DFT results

PBE predicts that Hf$_{2}$TiO$_{6}$ in I4/mmm has a computed min. direct gap of 1.494 eV. PET-MAD-S 1.6 (machine-learned potential) gives Ti$_{3}$Nb$_{2}$Al$_{11}$ in P4mm an incompressibility of 108 GPa. LDA predicts that Zn$_{2}$InAlO$_{5}$ in P6$_{3}$/mmc (+2% biaxial strain parallel to (0001)) has a computed min. direct gap of 1.691 eV. PBE gives Ag5NiSn2 in Pmm2 a density of states within about 0.2 eV of the Fermi energy of 0.333 states/eV per atom. PET-OMat-S (machine-learned potential) predicts that Li4GeO4 in P-1 (-2% biaxial strain in the (001) plane) has an average volume per atom of 9.9 Å³/atom. In experiments on unstrained Li4GeO4 (Cmcm), the volume is 9.60 Å³/atom (diffraction). vdW-DF2 predicts that fluorite-type cobalt disilicide (-1.6% biaxial strain parallel to (001)) has an average volume per atom of 13.6 Å³/atom. As measured, unstrained CoSi2 (Fm-3m) has a volume of 12.87 Å³/atom (diffraction). PBEsol predicts that Ga$_{2}$PAs in P3m1 has an average volume per atom of 21.3 Å³/atom. PET-MAD-S 1.6 (machine-learned potential) predicts that Ni$_{2}$GeSi in Pmc2$_{1}$ (+3% biaxial strain parallel to (001)) has a strain energy per atom of 10.62 meV/atom and a ⟨σ$_{∥}$⟩ (tension positive) of 4.257 GPa. PET-OMAD-S (machine-learned potential) gives Ta3Nb5N8 in Imm2 an average volume per atom of 10.4 Å³/atom. PBEsol predicts that Ta$_{3}$PtSi$_{4}$ in Pm (-1% biaxial strain parallel to (001)) has a length of lattice vector a of 4.988 Å, a lattice constant b of 3.839 Å, a lattice parameter c of 6.356 Å, a calculated density of 11.73 g cm⁻³, a mean NN distance of 2.458 Å and a minimum first-shell distance around Pt of 2.370 Å. r2SCAN gives HfZr$_{2}$VO$_{8}$ in Amm2 an average volume per atom of 10.8 Å³/atom. PBE predicts that BaSrZrPbO6 in Pmmm (remark: doubtful: it includes the strain energy of another functional's geometry) has a ΔE$_{f}$ of -2.43 eV/atom. PBEsol predicts that α-magnesium antimonide (-1.6% axial strain in the [0001] direction) has an average volume per atom of 25.6 Å³/atom. In experiments on unstrained Mg3Sb2 (P-3m1), the volume is 26.18 Å³/atom (diffraction). PET-MAD-S 1.6 (machine-learned potential) predicts that Zr$_{3}$GeO$_{8}$ in Immm (+2% axial strain in the [010] direction) has a strain energy per atom of 5.633 meV/atom and a uniaxial stress σ (positive in tension) of 7.465 GPa. PBE gives W$_{3}$VS$_{7}$Se in P3m1 ((0001)-plane biaxial strain: +2%, cell clamped out of plane) a density of states within about 0.4 eV of the Fermi energy of 0.160 states/eV per atom, a spin polarisation near the Fermi level of -31.42 % and a maximum local spin moment of 1.002 Bohr magnetons. LAK gives YInGaAs3 in C2/m a density of states within about 0.4 eV of the Fermi energy of 0.305 states/eV per atom. PBE predicts that Pt$_{2}$Ru$_{2}$GeSi$_{3}$ in Pm (remark: doubtful) has a density of states within about 0.2 eV of the Fermi energy of 0.110 states/eV per atom. GFN1-xTB (tight binding) gives SiC (silicon carbide) in Cm an average volume per atom of 11.2 Å³/atom. In experiments on SiC (R3m), the volume is 10.33 Å³/atom (diffraction). r2SCAN+D3(BJ) gives RuO4 in C2/c an effective mass of electrons of 2.36 mₑ. GW (G₀W₀@PBE) predicts that MgZnO$_{2}$ in P$\bar{4}$m2 (under +3.6% shear between [100] and [001]) has a computed bandgap of 3.87 eV. In experiments on Mg0.5Zn0.5O (alloy), the band gap is 4.5 eV (film). PET-OMAD-S (machine-learned potential) predicts that Ti$_{3}$VSi$_{4}$ in Pm has an isotropic shear modulus μ (Hill approximation) of 99.62 GPa, an E$_{VRH}$ of 245.4 GPa, a polycrystalline Poisson's ratio ν (Hill average) of 0.232, a polycrystalline P-wave velocity of 7.935 km/s, a transverse elastic wave velocity in the polycrystal of 4.689 km/s and a θ$_{D}$^el of 640.8 K. PBEsol gives MnFe$_{3}$Ni$_{4}$ in P2/m ((001)-plane biaxial strain: +1.5%, cell clamped out of plane) a magnetic moment per atom of 1.55 μ_B/atom. GFN1-xTB (tight binding) predicts that Ga$_{3}$Al$_{3}$P$_{5}$As in P3m1 (remark: without LO-TO splitting) has an ω$_{max}$(Γ) of 415 cm⁻¹. optB88-vdW gives stannite silver zinc tin sulfide (-0.75% biaxial strain parallel to (110)) a strain energy per atom of 0.719 meV/atom and a ⟨σ$_{∥}$⟩ (tension positive) of -0.656 GPa. PET-OMat-S (machine-learned potential) gives hcp Pb in P63/mmc an isotropic shear modulus μ (Hill approximation) of 6.58 GPa, an E$_{VRH}$ of 18.72 GPa, a C$_{11}$ of 51.22 GPa, a C$_{12}$ of 36.84 GPa, a C$_{13}$ of 33.39 GPa and a C$_{33}$ of 50.57 GPa. Measurements on Pb (Fm-3m) find a shear modulus of 5.4 GPa and a Young's modulus of 16 GPa (thin rod). LDA predicts that half-Heusler MnPdSb (spin-unpolarized) has an average volume per atom of 17.3 Å³/atom. In experiments on MnPdSb (F-43m), the volume is 20.16 Å³/atom (diffraction). HSEsol predicts that a sheet of SnSe2 has an electron affinity of 5.16 eV. PBEsol predicts that AlPO4 in I-4 has an isotropic shear modulus μ (Hill approximation) of 21.22 GPa, an E$_{VRH}$ of 46.20 GPa, a C$_{11}$ of 64.34 GPa, a C$_{12}$ of -28.44 GPa and a C$_{13}$ of 12.25 GPa. In the lab, AlPO4 (α-quartz type, P3121) shows a shear modulus of 33.02 GPa (298 K, Hill average from single-crystal constants, ultrasonic pulse). HSE06 gives trigonal Mg3SSeTe in P3m1 a computed min. direct gap of 2.295 eV. PBEsol gives Ga$_{4}$AlN$_{5}$ in I$\bar{4}$m2 ((100)-plane biaxial strain: +1.5%, cell clamped out of plane) a hole effective mass (harmonic mean over directions) of 0.405 mₑ, a strain energy per atom of 7.138 meV/atom and a ⟨σ$_{∥}$⟩ (tension positive) of 6.482 GPa. HSE06 predicts that a sheet of VOCl (+1% biaxial strain in its plane) (remark: doubtful: this k-mesh is coarse for a metal) has an ionization energy of 7.24 eV. PBE gives L10 ZnPd in P4/mmm (with the lattice vectors of FePd) a (ρλ)_ab of 10.92 10⁻¹⁶ Ω m² and a ρ × λ parallel to the c axis of 6.988 10⁻¹⁶ Ω m².